First-principles data

tetragonal lanthanum oxybromide (LaOBr) [P4/nmm] / optB88-vdW / calculated direct band gap 3.720 eV; vs measured: optical gap 5.35 eV (powder, diffuse reflectance edge)
Al3NPAs [Imm2] / WC / calculated direct band gap 0.420 eV
trigonal scandium oxysulfide (Sc2O2S) [P-3m1], +3% biaxial strain in the (0001) plane, other dimensions held / HSE / calculated direct band gap 3.846 eV
orthorhombic Fr2Cs6Te3Se [Fmm2] / HSE / calculated direct band gap 2.436 eV
monoclinic Be4TeS3 [Pm] / HSE / calculated direct band gap 2.481 eV
tetragonal Sr3CaBr8 [I4/mmm], +3% uniaxial strain along [001], other dimensions held / B1WC / calculated direct band gap 5.049 eV
rhombohedral Ge7Si3 [R3m], +0.8% biaxial strain in the (11-20) plane / HSEsol / calculated direct band gap 1.204 eV / energy difference ΔE with respect to the unstrained lattice 1.672 meV atom⁻¹ / average in-plane stress (tensile positive) 1.541 GPa
monoclinic Na2Te5 [C2/m] / HSE / calculated direct band gap 0.682 eV
triclinic Ag4S3O3 [P1], +2% biaxial strain in the (100) plane / HSE / calculated direct band gap 0.868 eV
rhombohedral CdHgTe2 [R3m] / r²SCAN / calculated direct band gap 0.151 eV
tetragonal Al2S2Te [I41md], on the lattice of Ga2S2Te / r²SCAN / calculated direct band gap 3.278 eV
hexagonal sodium yttrium oxide (NaYO2) [P63/mmc] / GGA-PBEsol / calculated direct band gap 4.082 eV
rhombohedral aluminum oxide (Al2O3) [R3m], +2.4% biaxial strain in the (10-10) plane / LDA / calculated direct band gap 4.042 eV; vs measured: unstrained Al2O3 (R-3c): band gap 8.8 eV
orthorhombic GaAl2N3 [Immm], +1.5% biaxial strain in the (010) plane, other dimensions held / HSE / calculated direct band gap 3.915 eV; vs measured: GaAl2N3 (alloy, P63mc): band gap 4.87 eV (film, optical transmittance and reflectance)
monoclinic Mg3CdSSeTe2 [Cm], at 1 GPa / HSE / calculated direct band gap 2.428 eV
Li3Cl2At [Imm2], +1.2% biaxial strain in the (001) plane / r2SCAN+D3(BJ) / calculated direct band gap 3.978 eV